DFT results

| Formula | Symmetry | Case | Theory | Volume [Å³/atom] | lab value |
|---|---|---|---|---|---|
| Mo4Tc6O27 | P-3m1 | - | r2SCAN+U | 18.9 | - |
| Ba4ZrIr2O12 | R-3m | - | r2SCAN meta-GGA | 14.2 | - |
| Ga2B | C2/m | - | r2SCAN meta-GGA | 15.9 | - |
| Sr3NiO5 | C2/m | - | r2SCAN+U | 15.7 | - |
| Cu2HfO3 | P2_1/c | - | r2SCAN+rVV10 | 12.9 | - |
| SrCaMoO5 | P2_1/c | - | r2SCAN meta-GGA | 13.2 | - |
| SrTeF6 | Fdd2 | - | r2SCAN meta-GGA | 16.6 | - |
| Al2TiO5 | C2/c | no spin | r2SCAN meta-GGA | 9.4 | - |
| Sr2LaAlO5 | C2 | ISPIN = 1 | r2SCAN+U | 13.9 | - |
| Fe2Ga2VO8 | C2/m | - | r2SCAN+U | 11.2 | - |
| Ca4HfSi4O14·5H2O | P1 | - | r2SCAN+rVV10 | 10.1 | - |
| SrCuIn5 | P2_1/m | - | r2SCAN meta-GGA | 24.7 | - |
| Sc2Co4SnGe | P4/mmm | - | DFT (PBEsol) | 13.5 | - |
| LuVGe | I4/mmm | - | DFT (PBEsol) | 17.8 | - |
| La2CuO4 | P2_1/c | - | r2SCAN+U | 14.7 | La2CuO4 (Cmce): volume = 13.58 Å³/atom (diffraction) |
| CaLaMgTaO6 | P21 | - | r2SCAN meta-GGA | 12.3 | - |
| CaZnHf2N4 | P2/m | - | r2SCAN meta-GGA | 12.6 | - |
| GeS2 | Cc | - | r2SCAN+rVV10 | 24.6 | GeS2 (I-42d): volume = 22.88 Å³/atom (diffraction) |
| SrScRhS4 | P2_1/m | - | r2SCAN meta-GGA | 22.4 | - |
| Gd2TaO5 | C2/m | - | r2SCAN meta-GGA | 14.1 | - |
| Mn2Co4RhGa8 | P4/mmm | - | r2SCAN meta-GGA | 13.5 | - |
| Zn2SiSe4 | I-4 | - | HSE06 hybrid DFT | 23.6 | - |
| Cr5Co11Ga8 | P-42m | - | r2SCAN meta-GGA | 11.8 | - |
| LuCuCo2O4 | P-3m1 | - | r2SCAN+U | 13.1 | - |